compound	space group	case	method	volume per atom [Å^3/atom]	expt.
WTiS2Se2	P3m1	at 1.5 GPa	rev-vdW-DF2	19.0	-
Y3InN4	R-3m	+2.4% biaxial strain in the (0001) plane	DFT-PBE	14.8	-
WMoO5	Amm2	-	DFT-PBE	13.4	-
LuBa2Cu3O6	P4/mmm	+1.6% uniaxial strain along [001]	PW91	15.3	unstrained LuBa2Cu3O6 (P4/mmm): volume 14.55 Å³/atom (diffraction)
Pt2GeSi	Pmc21	-	SevenNet-0 (machine-learned potential)	16.4	-
Fe2Co3Ni	Cm	+0.75% biaxial strain in the (100) plane	SevenNet-0 (machine-learned potential)	11.0	-
ordered WS1.25Se0.75	Pm	+3% biaxial strain in the (001) plane	PBE+D3(BJ)	19.3	-
YSc2In2N5	Immm	+2% biaxial strain in the (100) plane	DFT-PBEsol	12.8	-
anti-K2NiF4-type Ca4P2O	-	+2.25% biaxial strain in the (110) plane	PET-OMAD-S (machine-learned potential)	21.8	-
BaSrPb2O6	P4/mmm	-	SevenNet-0 (machine-learned potential)	16.2	-
Ge3Si	P3m1	+1.2% uniaxial strain along [1-100]	GFN1-xTB (tight binding)	23.9	-
Sr2TiNbO6	P4/mmm	-	DFT-PBEsol	12.4	-
phenacite-type germanium nitride	-	-2% uniaxial strain along [0001]	PET-MAD-S 1.6 (machine-learned potential)	12.2	-
GeSnN2	R-3m	at 7.5 GPa	DFT-r2SCAN	12.4	-
ordered AlTe0.5Se0.5	R3m	-	PBE+D3	28.6	-
GeBi2Te4	I-4m2	-	DFT (LDA)	31.8	GeBi2Te4 (R-3m): volume 29.61 Å³/atom (diffraction)
Hf2WMoN4	C2/m	at 4.5 GPa	DFT-r2SCAN	10.7	-
In7P5As2	R3m	-2.4% uniaxial strain along [0001]	DFT-PBEsol	25.9	-
AgTaO3	R3c	-	vdW-DF-C09	12.1	volume 12.10 Å³/atom (diffraction)
BST50	P4/mmm	-	MACE-MPA-0 (machine-learned potential)	12.7	-
Mg4SnSiO8	P3m1	-	DFT-PBEsol	11.3	-
CaPbTi2O6	P4/mmm	-	AM05	11.8	-
MoCrS4	P-6m2	+1.2% biaxial strain in the (0001) plane	SevenNet-0+D3(BJ) (machine-learned potential)	16.5	-
L12 Pt3Sn	Pm-3m	at 4 GPa	DFT-PBE	16.4	Pt3Sn (Pm-3m) at ambient pressure: volume 16.00 Å³/atom (diffraction)